Calculated properties

Q: What does PBE+U give for Cr9 Na2 O19 in C2/m, no. 12?
A: The enthalpy of formation is -1.9 eV/atom.

Q: What does SevenNet-0 (machine-learned potential) give for FeNiO2 in P3m1 (-3.6% biaxial strain in the (0001) plane)?
A: The cell volume per atom is 10 Å3/atom.

Q: What does DFT-PBE give for Cd3Mg3S4Se2 in P3m1?
A: The conduction-band effective mass is 0.18 m₀.

Q: What does SevenNet-l3i5 (machine-learned potential) give for TaNbCo6 in P4/mmm?
A: The elastic stiffness constant C44 is 82.58 GPa, the Poisson's ratio (Hill) is 0.364, the longitudinal wave velocity of the polycrystalline aggregate is 5.492 km/s, the isotropic aggregate VS is 2.541 km/s and the elastic Debye temperature θD is 371.0 K.

Task: estimate the PET-OMAD-S (machine-learned potential) result for Hf5 N8 Si1 in F-43m, no. 216.
Answer: incompressibility 228 GPa

Q: What does GFN1-xTB (tight binding) give for Ge3C in P-4m2?
A: The cell volume per atom is 18 Å3/atom.

Q: What does rSCAN give for Pb1 Si1 Sn2 in R3m, no. 160?
A: The cell volume per atom is 33 Å3/atom.

Task: estimate the DFT-PBEsol result for SnC (tin monocarbide) in P6_3mc, no. 186 (-3% uniaxial strain along [1-100]).
Answer: average lateral strain 0.680 %

Task: estimate the DFT-r2SCAN result for Al1 Sb2 Sc1 in P4/mmm, no. 123.
Answer: cell volume per atom 25 Å3/atom

Task: estimate the DFT (LDA) result for MoSSe in P63mc (+0.75% biaxial strain in the (0001) plane).
Answer: cell volume per atom 18 Å3/atom

Task: estimate the SevenNet-0+D3(BJ) (machine-learned potential) result for Pb2ZrTiO6 in P21/c.
Answer: cell volume per atom 13 Å3/atom

Q: What does LDA (VWN) give for C5 Nb1 Ta4 in R-3m, no. 166 (-3% uniaxial strain along [0001])?
A: The density of states N(E) averaged over approximately EF ± 0.2 eV is 0.359 states/eV per atom.

Task: estimate the r²SCAN+rVV10 result for Th2CoAu3 in P-6m2.
Answer: density of states N(E) averaged over approximately EF ± 0.2 eV 0.840 states/eV per atom, spin polarization P close to the Fermi level -25.90 % and max. atomic spin moment ms 1.826 Bohr magnetons

Task: estimate the DFT-PBE result for H3 I1 Sr2 in P-3m1, no. 164 (-2% uniaxial strain along [1-100]).
Answer: lattice parameter a 4.194 angstrom, lattice parameter c 7.741 angstrom, crystallographic density Dx 4.239 g/cm^3, average nearest-neighbour interatomic distance 2.648 angstrom, min. Sr–1NN distance 2.440 angstrom and maximum distance from Sr to its first-shell neighbors 2.476 angstrom
In the lab, unstrained H3 I1 Sr2 (P-3m1) shows a = 4.26, c = 7.749 Å.

Task: estimate the CHGNet 0.3.0 (machine-learned potential) result for Au1 Cu1 Sn2 in P3m1, no. 156 (-2.4% biaxial strain in the (0001) plane).
Answer: elastic strain energy 4.123 meV atom⁻¹ and average of the two in-plane principal stresses (tension taken as positive) -1.189 GPa

Task: estimate the MACE-MPA-0 (machine-learned potential) result for N2 Nb1 Si1 in P3m1, no. 156.
Answer: Hill shear modulus 101.6 GPa, aggregate Young's modulus Y (VRH) 265.9 GPa, elastic stiffness constant C11 403.0 GPa, elastic stiffness constant C12 191.2 GPa, elastic stiffness constant C13 139.3 GPa and elastic stiffness constant C33 351.1 GPa

Q: What does DFT-PBEsol give for Bi1 O6 Sr2 Ta1 in Pmm2, no. 25 (on the lattice of Ba2BiTaO6) (remark: doubtful)?
A: The directionally averaged hole effective mass (harmonic mean) is 1.148 m₀.

Q: What does MACE-MPA-0 (machine-learned potential) give for Ge1 Hf2 O6 in P-3m1, no. 164?
A: The softest optical mode frequency at q = 0 (negative if unstable) is -89.50 cm⁻¹.

Task: estimate the DFT-PBEsol result for Hf1 O6 Sn2 Ti1 in Amm2, no. 38 (+1.2% uniaxial strain along [001]).
Answer: cell volume per atom 13 Å3/atom

Task: estimate the DFT-r2SCAN result for Ba2 Cr1 O6 W1 in I4/mmm, no. 139.
Answer: net magnetic moment μ 0.0 μB per atom

Q: What does Stillinger-Weber (force field) give for Cd3 Hg3 Se1 Te5 in P3m1, no. 156?
A: The softest optical mode frequency at q = 0 (negative if unstable) is 21.69 cm⁻¹.

Task: estimate the PET-OMat-S (machine-learned potential) result for Ni5Ga2Al3 in P4/mmm.
Answer: cell volume per atom 12 Å3/atom

Task: estimate the DFT-HSE06 result for NaCl-type cadmium(II) sulfide.
Answer: theoretical lowest direct bandgap 2.797 eV
In experiments on CdS (hexagonal, P63mc), the band gap is 2.42 eV.

Q: What does DFT-PBEsol give for hcp copper (+1% biaxial strain in the (11-20) plane)?
A: The softest optical mode frequency at q = 0 (negative if unstable) is 103.7 cm⁻¹.